TlSbSe (Cm) | rev-vdW-DF2 | volume per atom 32.2 A^3/atom
InCuSnS3 (Ama2) | PET-OMat-S (machine-learned potential) | volume per atom 21.2 A^3/atom
K6AsBi (P-6m2), ε_biax = +1% in the (10-10) plane | SCAN+rVV10 | volume per atom 40.9 A^3/atom
Ge2HfSiO8 (Pmmm) | DFT-r2SCAN | volume per atom 9.8 A^3/atom
TaW3C2N2 (Cm), -0.8% uniaxial strain parallel to [001] | DFT-r2SCAN | volume per atom 10.4 A^3/atom
Sn3Ge2Si7 (P3m1), ε_biax = -2% in the (11-20) plane | r2SCAN+SOC | volume per atom 23.3 A^3/atom
Zr3Ru2Pt (P4/mmm), +1% biaxial strain in the (001) plane | DFT-r2SCAN | volume per atom 17.9 A^3/atom
Au5Cu3 (I4mm), pressurized to 4 GPa | EAM (force field) | volume per atom 14.4 A^3/atom
dilithium peroxide (Cmce) | DFT-r2SCAN | volume per atom 8.5 A^3/atom [experiment: LiO (P63/mmc): volume = 8.47 Å³/atom (diffraction)]
AlNbC2 (P4/mmm) | DFT-r2SCAN | volume per atom 10.5 A^3/atom
Ag2ReF6 (P-3m1) | DFT-r2SCAN | volume per atom 13.1 A^3/atom
B2 PdAl, ε_biax = +0.8% in the (001) plane | DFT-HSE06 (remark: doubtful: the k-mesh, or the interpolation on it, may be too coarse) | volume per atom 14.3 A^3/atom
ordered Cd0.4Hg0.4Zn0.2Se (I-4m2), -1% uniaxial strain parallel to [001] | Stillinger-Weber (force field) | volume per atom 26.7 A^3/atom
CoPd3 (R-3m), pressurized to 10 GPa | DFT-r2SCAN | volume per atom 13.4 A^3/atom
ordered Cd0.6Zn0.4S (I-4m2) | DFT-r2SCAN | volume per atom 22.9 A^3/atom
Ca3MgFe2O9 (P-3m1) | DFT-HSE06 | volume per atom 10.7 A^3/atom